{"formula": "BN", "sg": "P-6m2", "case": "sheet, 3 layers", "xc": "DFT (LDA)", "computed band gap [eV]": 4.28, "experimental value": "BN (P-6m2): optical gap 5.83 eV (film, 1 layer, UV-vis absorption)"}
{"formula": "(1 1 0)-oriented zinc-blende gallium phosphide surface", "sg": "F4̄3m", "case": "21.1 Å thick layer", "xc": "HSE06@PBE", "computed band gap [eV]": 1.71, "experimental value": "GaP (F-43m): band gap 2.3 eV (p-type)"}
{"formula": "2H-molybdenum ditelluride", "sg": "P6₃/mmc", "xc": "DFT (PBEsol)", "computed band gap [eV]": 0.69, "experimental value": "band gap 1.0 eV (2H)"}
{"formula": "TiSi", "sg": "Cmmm", "xc": "DFT (PBEsol)", "computed band gap [eV]": 0.00, "experimental value": "TiSi (Pnma): band gap 0 eV (metallic, no gap)"}